First-principles data

Calculations on α-W2C [P-3m1] with r2SCAN yield a near-Fermi-level density of states (DOS, window half-width ≈ 0.2 eV) of 0.450 states/eV per atom, an avg. Fermi velocity v_F of 7.127 10⁵ m/s and a total energy with respect to the P-31m structure of 55.50 meV/atom. Calculations on ScNbGa2 [Pmmm] with RPBE yield a near-Fermi-level density of states (DOS, window half-width ≈ 0.2 eV) of 0.651 states/eV per atom and an avg. Fermi velocity v_F of 3.920 10⁵ m/s. Calculations on Ga3AlPBi3 [Cm] with r2SCAN (remark: doubtful) yield a near-Fermi-level density of states (DOS, window half-width ≈ 0.2 eV) of 0.053 states/eV per atom. Calculations on Ba2BiTaO6 [P4/mmm] with SCAN yield a near-Fermi-level density of states (DOS, window half-width ≈ 0.2 eV) of 0.086 states/eV per atom. Calculations on ordered Ta0.5Nb0.5C [P-6m2] with PBEsol yield a near-Fermi-level density of states (DOS, window half-width ≈ 0.2 eV) of 0.841 states/eV per atom and an avg. Fermi velocity v_F of 3.297 10⁵ m/s. Calculations on a two-dimensional (2D) nanosheet of YCI (biaxial in-plane strain ε = +1.2%) with revPBE yield a near-Fermi-level density of states (DOS, window half-width ≈ 0.2 eV) of 0.298 states/eV per atom. Calculations on ordered ReSe1.5Te0.5 [P3m1] with optB88-vdW yield a near-Fermi-level density of states (DOS, window half-width ≈ 0.2 eV) of 1.055 states/eV per atom. With PBEsol, we obtain for HfN [Fm-3m] (on the lattice of TiN) a near-Fermi-level density of states (DOS, window half-width ≈ 0.2 eV) of 0.238 states/eV per atom, an avg. Fermi velocity v_F of 13.10 10⁵ m/s, a VRH shear modulus G of 275.0 GPa, a Hill-averaged Young's modulus of 723.4 GPa, a second-order elastic constant C11 of 1504 GPa and a second-order elastic constant C12 of 227.1 GPa. In experiments on unstrained HfN (fcc, Fm-3m), the Young's modulus is 530 GPa. In experiments on unstrained HfN (rock salt, Fm-3m), the shear modulus is 174 GPa. Calculations on MnHg [P4/mmm] (on the lattice of PdHg) with r2SCAN yield a near-Fermi-level density of states (DOS, window half-width ≈ 0.2 eV) of 0.439 states/eV per atom, an avg. Fermi velocity v_F of 8.171 10⁵ m/s, a spin polarisation in the vicinity of the Fermi level of -37.97 %, a VRH shear modulus G of 33.58 GPa, a Hill-averaged Young's modulus of 90.81 GPa and a second-order elastic constant C11 of 146.9 GPa. Calculations on Fe2Ni2O [Cmmm] (-1.5% strain applied along the [001] axis) with PBE yield a near-Fermi-level density of states (DOS, window half-width ≈ 0.2 eV) of 0.599 states/eV per atom, a spin polarisation in the vicinity of the Fermi level of -56.83 % and a maximum site-projected spin moment of 2.907 Bohr magnetons. With r2SCAN+rVV10, we obtain for ScBN2 [P-6m2] (in the unit cell of AlBN2) a near-Fermi-level density of states (DOS, window half-width ≈ 0.2 eV) of 0.423 states/eV per atom and an avg. Fermi velocity v_F of 2.495 10⁵ m/s. Calculations on ZrMoN2 [P-6m2] ((0001) in-plane biaxial strain of +1.5%, no out-of-plane cell relaxation) with PBE yield a near-Fermi-level density of states (DOS, window half-width ≈ 0.2 eV) of 0.254 states/eV per atom and an avg. Fermi velocity v_F of 2.300 10⁵ m/s. Calculations on Cu [Fm-3m] with RPBE yield a near-Fermi-level density of states (DOS, window half-width ≈ 0.2 eV) of 0.299 states/eV per atom, an avg. Fermi velocity v_F of 11.17 10⁵ m/s, a Hill-averaged Young's modulus of 117.7 GPa, a second-order elastic constant C11 of 146.8 GPa, a second-order elastic constant C12 of 108.4 GPa and a second-order elastic constant C44 of 75.85 GPa. Experiment gives it a Young's modulus of 123 GPa (approximate value), a C11 of 168 GPa (single crystal, 300 K), a C12 of 121.4 GPa (single crystal, 300 K) and a C44 of 75.3 GPa. Calculations on GeSc2Se2Te2 [R3m] (+3% biaxial strain in the (0001) plane) with LDA yield a near-Fermi-level density of states (DOS, window half-width ≈ 0.2 eV) of 0.283 states/eV per atom. With WC, we obtain for Sc6Lu2CN [Fm-3m] a near-Fermi-level density of states (DOS, window half-width ≈ 0.2 eV) of 1.713 states/eV per atom. With r2SCAN, we obtain for NbAl [P4/mmm] a near-Fermi-level density of states (DOS, window half-width ≈ 0.2 eV) of 0.471 states/eV per atom, an avg. Fermi velocity v_F of 6.054 10⁵ m/s, a second-order elastic constant C11 of 320.6 GPa, a second-order elastic constant C12 of 37.35 GPa, a second-order elastic constant C13 of 113.1 GPa and a second-order elastic constant C33 of 216.1 GPa.